Computed values

Q: What does PET-OMAD-S (machine-learned potential) give for a two-dimensional structure of Ga6TeS2Se3 (remark: doubtful: the cell and its end members may not have kept one structure)?
A: The enthalpy of mixing from the two-dimensional end members Ga2TeSe and Ga2SSe of the same structure type is -8.327 meV atom⁻¹.

Task: estimate the optB86b-vdW result for W2MoSi6 in C2/m (remark: doubtful: it includes the strain energy of another functional's geometry).
Answer: formation energy from the elements -0.37 eV/atom

Q: What does PBEsol give for B2 AlCo?
A: The D(E) averaged from about 0.4 eV below to about 0.4 eV above E_F is 0.501 states/eV per atom, the Hill shear modulus is 117.8 GPa, the aggregate Young's modulus Y (VRH) is 294.2 GPa, the Poisson's ratio ν_H in the Hill approximation is 0.249, the aggregate compressional wave velocity V_P is 7.481 km/s and the shear sound speed (polycrystalline) is 4.326 km/s.
Measurements on it find a Young's modulus of 300 GPa (B2, 250 K).

Task: estimate the PBE+D3(BJ) result for a sheet of BiSbTe3 in R-3m (1 layer).
Answer: formation energy from the elements -0.08 eV/atom

Q: What does PET-OMat-S (machine-learned potential) give for Rb2PdHgI6 in I4/mmm?
A: The V/N is 43.7 Å³/atom.

Task: estimate the PBE result for a neutral carbon-site vacancy in TiNbC2 in R-3m (28-atom supercell, referenced to the pure elements) (remark: doubtful: it includes the strain energy of another functional's geometry).
Answer: defect formation enthalpy ΔH_f 0.25 eV

Task: estimate the MACE-MPA-0+D3(BJ) (machine-learned potential) result for a two-dimensional structure of WSTe in R3m (1L).
Answer: cleavage energy 0.69 J/m2

Task: estimate the PBE+U result for VF2 in P42/mnm.
Answer: magnetization M 1.00 μ_B/atom

Q: What does PBEsol give for the (1 1 0) face of NbP (niobium phosphide) in I4_1md (d_slab = 8.2 Å)?
A: The WF is 4.01 eV.

Q: What does PBEsol give for a neutral magnesium-site vacancy (site 1 of 3) in MgZnO2 in P3m1 (supercell of 36 atoms) (remark: doubtful: the moment doesn't fit the electron count, so bands are partly filled on this k-mesh)?
A: The computed widest band gap in the vicinity of the Fermi level is 1.653 eV and the computed energy gap between occupied and unoccupied states is 0.000 eV.
In experiments on Mg0.5Zn0.5O (alloy), the band gap is 4.5 eV (film, metastable solid solution).

Q: What does HSE06 give for a neutral interstitial carbon atom in CuAlCr4S8 in F-43m (supercell of 28 atoms)?
A: The computed widest band gap in the vicinity of the Fermi level is 1.182 eV, the computed energy gap between occupied and unoccupied states is 1.182 eV, the net spin magnetic moment per cell is 22 μ_B and the largest on-site spin moment is 3.123 μ_B.

Task: estimate the PBEsol result for tin incorporated on the scandium sublattice (site 1 of 3) in YSc3O6 in R3 (sublattice concentration 1/12).
Answer: computed widest band gap in the vicinity of the Fermi level 2.905 eV and computed energy gap between occupied and unoccupied states 0.000 eV

Task: estimate the SevenNet-0+D3(BJ) (machine-learned potential) result for a two-dimensional structure of 1T-hafnium disulfide in P-3m1 (3-layer stack).
Answer: cleavage energy 0.44 J/m2

Q: What does PBE+D3(BJ) give for a two-dimensional structure of HfSSe in P3m1 (3-layer stack)?
A: The average distance from each atom to its closest neighbor is 2.580 angstrom, the height difference Δz between the highest and lowest atoms is 14.88 angstrom and the mean interlayer d-spacing is 5.883 angstrom.

Task: estimate the HSE06@PBE result for β-indium monoselenide.
Answer: computed electronic band gap 0.99 eV
As measured, InSe (P63/mmc) has a band gap of 1.27 eV (300 K, optical absorption).

Task: estimate the MACE-MPA-0 (machine-learned potential) result for the (0 0 1) face of α-cristobalite silica (d_slab = 12.4 Å).
Answer: surface energy 1.89 J/m2
When SiO2 (phase not stated) is measured, the mean surface energy is 0.307 J/m² (silica).

Task: estimate the PBE result for MoW5C3Si3 in P31m (remark: doubtful: it includes the strain energy of another functional's geometry).
Answer: formation energy referenced to the P-6m2 phases of Mo2CSi and W2CSi -2.268 meV atom⁻¹

Q: What does spline MEAM (force field) give for the (111) surface of Mo in Im-3m (7.3 Å film)?
A: The surface energy is 3.22 J/m2.
Experiment gives Mo (bcc, Im-3m) a mean surface energy of 2.2 J/m².

Task: estimate the PBEsol result for Na3S2O in P3.
Answer: computed electronic band gap 1.10 eV

Task: estimate the PET-OMAD-S (machine-learned potential) result for In substituting for Al (next to 6 Al, 2 Cu and 4 W) in W2CuAl5 in P4/mmm (1 in 20).
Answer: ΔE_sub 1.24 eV

Task: estimate the HSE06 result for a (10-10)-cut slab of AlAs (aluminum arsenide) (approximately 14 Å thick).
Answer: computed electronic band gap 2.15 eV

Q: What does PBEsol give for the (1 1 0) face of RuNiAl2 in P4/mmm (d_slab = 6.3 Å)?
A: The surface energy is 2.18 J/m2.

Task: estimate the PBEsol result for a neutral molybdenum-on-beryllium antisite (site 2 of 2) in C14 Be2Mo in P6_3/mmc (supercell of 36 atoms).
Answer: maximum host-atom displacement 0.139 angstrom

Q: What does PBE give for the (110) surface of Cu4OSe in P-43m (6.6 Å film) (remark: doubtful: it includes the strain energy of another functional's geometry)?
A: The surface energy is 0.36 J/m2.

Q: What does PBE give for a neutral Sb vacancy in zinc-blende GaSb in F-43m (32-atom cell, Ga-rich) (remark: doubtful)?
A: The defect formation enthalpy ΔH_f is 2.54 eV.

Q: What does WC give for TiV3O8 in Cmmm?
A: The D(E) averaged from about 0.4 eV below to about 0.4 eV above E_F is 0.450 states/eV per atom, the degree of spin polarisation around E_F is 89.44 % and the largest on-site spin moment is 0.980 μ_B.

Task: estimate the LDA result for InGa3AlP2As3 in Cm.
Answer: electron band mass 0.06 m₀

Q: What does PBE0@PBE give for the (0 1 0) face of GaAlB2N4 in Cm (d_slab = 5.7 Å)?
A: The computed minimum direct band gap is 4.474 eV.

Q: What does PET-OMat-S (machine-learned potential) give for a neutral aluminum-site vacancy (site 2 of 3) in GaAl5As6 in Pmm2 (24-atom supercell, referenced to the pure elements)?
A: The defect formation enthalpy ΔH_f is 3.81 eV.

Task: estimate the WC result for the (0 0 1) face of Cd (cadmium) in I4/mmm (d_slab = 10.1 Å) (remark: doubtful).
Answer: D(E) averaged from about 0.2 eV below to about 0.2 eV above E_F 0.489 states/eV per atom

Task: estimate the HSEsol result for a neutral sulfur-site vacancy (site 2 of 3) in TiP2S6 in Fdd2 (supercell of 36 atoms).
Answer: computed widest band gap in the vicinity of the Fermi level 1.954 eV and computed energy gap between occupied and unoccupied states 1.954 eV

Task: estimate the r²SCAN result for NiCu2 in Immm.
Answer: lattice parameter along the a axis 2.501 angstrom, b-axis lattice constant 3.537 angstrom and unit-cell parameter c 7.508 angstrom